Calculated properties

When CClN (Pmmn) is calculated with PBEsol+D3(BJ), the computed lowest direct bandgap is 6.131 eV.
We ran DFT (r2SCAN) on CaAgGe (P63/mmc) and found that its crystallographic density Dx is 5.600 g/cm^3, its nearest-neighbor distance averaged over all atoms is 2.822 Å, its unit cell dimension a is 4.562 Å, its c-axis lattice parameter is 7.257 Å and its average nearest-neighbor distance at the 3-coordinate Ag site is 2.634 Å.
When CdH12TeO9 (R3) (at 3 GPa) is calculated with DFT (PBEsol), the average volume per atom is 8.6 Å3/atom.
When Ga₂Al₂BSb₅ (R3m) is calculated with HLE17, the density of states within about 0.2 eV of the Fermi energy is 0.035 states/eV per atom.
When Mo₂Pd₂GeSi (Pmc2₁) is calculated with DFT (PBEsol), the K0 is 222 GPa.
We ran OFR2 on Al₃S₄ (C2/m) and found that its average volume per atom is 17.4 Å3/atom.
When RbLiTiF6 (P312) is calculated with DFT (PBEsol) (remark: without LO-TO splitting), the top zone-centre optical mode is 605 cm^-1.
When AgZnBi (C2/m) (+2.4% biaxial strain in the (010) plane, other dimensions held) is calculated with r2SCAN+SOC, the density of states within about 0.2 eV of the Fermi energy is 0.266 states/eV per atom.
When Ti₂ZnN MAX phase (+2% isotropic strain within the (0001) plane) is calculated with WC, the density of states within about 0.2 eV of the Fermi energy is 0.489 states/eV per atom.
We ran PET-OMat-S (machine-learned potential) on ZnMoO₄ (Cmcm) and found that its average volume per atom is 13.8 Å3/atom. Measurements on ZnMoO4 (P-1) find a volume of 14.27 Å³/atom (diffraction).
When SiTe₂ (P2₁/c) is calculated with TPSS, the computed electronic band gap is 1.05 eV.
We ran SCAN+rVV10 on Ta7Mo (R-3m) (+2.4% uniaxial strain along [1-100]) and found that its density of states within about 0.2 eV of the Fermi energy is 1.155 states/eV per atom.
We ran DFT (PBEsol) on Au₂Sn₃Pb (P4₂/mcm) and found that its average volume per atom is 25.5 Å3/atom.
When Sc₄Ir₃ (R3̄m) (-1% strain applied along the [112̄0] axis) is calculated with hybrid DFT (HSE06), the average volume per atom is 18.5 Å3/atom.
When V₄Pd (Fmmm) (external pressure of 4 GPa) is calculated with DFT (PBEsol), the average volume per atom is 13.0 Å3/atom.
We ran r2SCAN+rVV10 on C₃₄H₁₆ (P2₁/c) (-1.5% isotropic strain within the (001) plane) and found that its hole effective mass mh* harmonically averaged over directions is 2.314 m₀, its ΔE vs. the undeformed cell is 0.263 meV/atom and its average in-plane stress (tensile positive) is -0.321 GPa.